{"formula": "HfNbO3N", "sg": "P21", "xc": "a fit to the RPA's screening (on r²SCAN's bands)", "inverse range of the screening [Å⁻¹]": 1.48}
{"formula": "Rb2CN2", "sg": "Immm", "xc": "r²SCAN+rVV10", "bulk modulus [GPa]": 25}
{"formula": "Mg4Ag3AuSb4", "sg": "I-4c2", "xc": "r²SCAN+rVV10", "volume [Å³ per atom]": 22.1}
{"formula": "CuSiBO4", "sg": "I-4", "xc": "r²SCAN+U", "density [g/cm³]": 3.93, "energy above competing phases [meV/atom]": 82}
{"formula": "Li2Cd3SiTe6", "sg": "P1", "xc": "r²SCAN", "volume [Å³ per atom]": 30.8}
{"formula": "ordered Hf0.875Ti0.125O2", "sg": "P-4m2", "xc": "r²SCAN", "calculated band gap [eV]": 3.99}
{"formula": "AlTiCl6", "sg": "P-31m", "xc": "r²SCAN+U+rVV10", "largest atomic moment [μB]": 0.81, "magnetisation [T]": 0.00, "lead of parallel spins over the best other order [meV per magnetic atom]": -6}
{"formula": "BaSrB12O8N8", "sg": "C2", "case": "temperature: 300", "xc": "r²SCAN", "share of the heat-carrying phonons' scattering that is by four-phonon collisions at 300 K by the Boltzmann equation in r2SCAN [%]": 20.3, "free path beyond which half of the heat is carried at 300 K by the Boltzmann equation in r2SCAN [nm]": 9.1}
{"formula": "ZnWN2", "sg": "R3m", "xc": "HSE06", "calculated least direct gap [eV]": 1.93, "density [g/cm³]": 11.00, "energy above competing phases [meV/atom]": 10}
{"formula": "SrB6O4N4", "sg": "C2/c", "case": "temperature: 300", "xc": "r²SCAN", "lattice thermal conductivity in its best direction at 300 K by the Boltzmann equation in r2SCAN [W/(m K)]": 18.05, "mean lattice thermal conductivity with one isotope of each element at 300 K by the Boltzmann equation in r2SCAN [W/(m K)]": 11.16, "share of the heat-carrying phonons' scattering that is by four-phonon collisions at 300 K by the Boltzmann equation in r2SCAN [%]": 17.3, "free path beyond which half of the heat is carried at 300 K by the Boltzmann equation in r2SCAN [nm]": 11.5, "lattice thermal conductivity along a at 300 K by the Boltzmann equation in r2SCAN [W/(m K)]": 6.18, "lattice thermal conductivity along b at 300 K by the Boltzmann equation in r2SCAN [W/(m K)]": 18.05}
{"formula": "CsRbZn2MnTe4", "sg": "Ima2", "case": "(100) surface plane", "xc": "r²SCAN+rVV10", "remark": "may be polar", "surface energy [J/m²]": 0.75}
{"formula": "AgO", "sg": "P42/mmc", "xc": "r²SCAN", "volume [Å³ per atom]": 14.5, "lab value": "AgO (C2/c): volume = 13.31 Å³/atom (diffraction)"}
{"formula": "MgO2", "sg": "Pa-3", "case": "temperature: 300", "xc": "Boltzmann equation in r²SCAN", "mean lattice thermal conductivity in r2SCAN at 300 K [W/(m K)]": 39.5, "lattice thermal conductivity in its worst direction at 300 K by the Boltzmann equation in r2SCAN [W/(m K)]": 39.49, "ratio of the best direction's lattice thermal conductivity to the worst's at 300 K by the Boltzmann equation in r2SCAN": 1.00, "mean width of the phonons, as a share of their frequency, at 300 K by the Boltzmann equation in r2SCAN [%]": 0.77, "share of the lattice thermal conductivity that is tunnelling between modes at 300 K by the Boltzmann equation in r2SCAN [%]": 2.31}
{"formula": "KVO2", "sg": "R-3m", "case": "temperature: 300", "xc": "Boltzmann equation in PET-OMat, on a structure that the potential relaxed and DFT didn't", "mean lattice thermal conductivity at 300 K by the Boltzmann equation in a learned potential [W/(m K)]": 5.52, "lattice thermal conductivity in its best direction at 300 K by the Boltzmann equation in a learned potential [W/(m K)]": 5.93, "lattice thermal conductivity in its worst direction at 300 K by the Boltzmann equation in a learned potential [W/(m K)]": 4.69, "ratio of the best direction's lattice thermal conductivity to the worst's at 300 K by the Boltzmann equation in a learned potential": 1.26, "mean lattice thermal conductivity with one isotope of each element at 300 K by the Boltzmann equation in a learned potential [W/(m K)]": 5.54, "mean width of the phonons, as a share of their frequency, at 300 K by the Boltzmann equation in a learned potential [%]": 4.25}
{"formula": "ordered Hf2Te0.5S0.5", "sg": "P63/mmc", "xc": "r²SCAN", "density [g/cm³]": 11.36, "energy above competing phases [meV/atom]": 81, "cohesive energy [eV/atom]": 5.95, "states at Fermi level [per eV per atom]": 0.28}
{"formula": "In3As2P", "sg": "Cmc21", "xc": "r²SCAN+rVV10", "formation energy [eV per atom]": -0.35}
{"formula": "AgGa2Si2As5", "sg": "Cc", "xc": "r²SCAN", "volume [Å³ per atom]": 22.4}
{"formula": "Ca4NdO5", "sg": "C2/m", "xc": "r²SCAN", "bulk modulus [GPa]": 121}
{"formula": "GeSi2As", "sg": "P-3m1", "case": "temperature: 300", "xc": "Boltzmann equation in r²SCAN+D4", "mean lattice thermal conductivity at 300 K by the Boltzmann equation in r2SCAN [W/(m K)]": 40.16, "lattice thermal conductivity in r2SCAN with dispersion forces at 300 K in the worst direction [W/(m K)]": 3.12, "ratio of the best direction's lattice thermal conductivity to the worst's at 300 K by the Boltzmann equation in r2SCAN": 18.80, "mean width of the phonons, as a share of their frequency, in r2SCAN with dispersion forces at 300 K [%]": 0.4, "share of the lattice thermal conductivity that is tunnelling between modes at 300 K by the Boltzmann equation in r2SCAN [%]": 0.14}
{"formula": "AsO2", "sg": "Pnma", "xc": "r²SCAN+rVV10", "magnetic moment [μB per atom]": 0.00}
{"formula": "CsSmW2O8", "sg": "C2/c", "xc": "HSE06", "remark": "4f levels left out", "calculated least direct gap [eV]": 5.10, "calculated band gap with spin-orbit coupling [eV]": 5.03}
{"formula": "ordered Mg0.5Zn0.5Br2", "sg": "Cmcm", "xc": "r²SCAN", "bulk modulus [GPa]": 25}
{"formula": "ZnGa2SiN4", "sg": "I-42m", "case": "temperature: 300", "xc": "Boltzmann equation in PET-MAD, on a structure that the potential relaxed and DFT didn't", "mean lattice thermal conductivity at 300 K by the Boltzmann equation in a learned potential [W/(m K)]": 74.23, "lattice thermal conductivity in its best direction at 300 K by the Boltzmann equation in a learned potential [W/(m K)]": 76.39, "lattice thermal conductivity in its worst direction at 300 K by the Boltzmann equation in a learned potential [W/(m K)]": 69.89, "ratio of the best direction's lattice thermal conductivity to the worst's at 300 K by the Boltzmann equation in a learned potential": 1.09, "mean lattice thermal conductivity with one isotope of each element at 300 K by the Boltzmann equation in a learned potential [W/(m K)]": 80.65, "mean width of the phonons, as a share of their frequency, at 300 K by the Boltzmann equation in a learned potential [%]": 0.48}
{"formula": "LiAgIn2Te4", "sg": "Pc", "xc": "r²SCAN", "density [g/cm³]": 5.25, "energy above competing phases [meV/atom]": 4, "cohesive energy [eV/atom]": 2.87}
{"formula": "Si2P2Se", "sg": "Imm2", "xc": "r²SCANh", "volume [Å³ per atom]": 21.2}
{"formula": "Y3O4Br", "sg": "Cmcm", "xc": "r²SCAN", "formation energy [eV per atom]": -3.58}
{"formula": "Sc4O5F2", "sg": "I4cm", "case": "temperature: 300", "xc": "Boltzmann equation in r²SCAN", "mean width of the phonons, as a share of their frequency, in r2SCAN at 300 K [%]": 12.5}
{"formula": "Ta2Fe4GaAl", "sg": "P4/mmm", "xc": "r²SCAN", "volume [Å³ per atom]": 12.6}
{"formula": "Zr3MoC4", "sg": "R-3m", "xc": "r²SCAN", "bulk modulus [GPa]": 258}
{"formula": "CoGa(BO3)2", "sg": "R-3", "case": "temperature: 300", "xc": "r²SCAN+U", "lattice thermal conductivity along c at 300 K by the Boltzmann equation in r2SCAN+U [W/(m K)]": 26.66}
{"formula": "La2MoO6", "sg": "I41/acd", "xc": "HSE06", "volume [Å³ per atom]": 15.0, "lab value": "La2MoO6 (I-42m): volume = 14.85 Å³/atom (diffraction)"}
{"formula": "zincblende GaAs", "sg": "F-43m", "xc": "HSE06+D3", "remark": "without LO-TO splitting", "highest zone-center phonon [cm⁻¹]": 280, "lab value": "highest zone-centre phonon = 268.2 cm⁻¹ (far-infrared ellipsometry)"}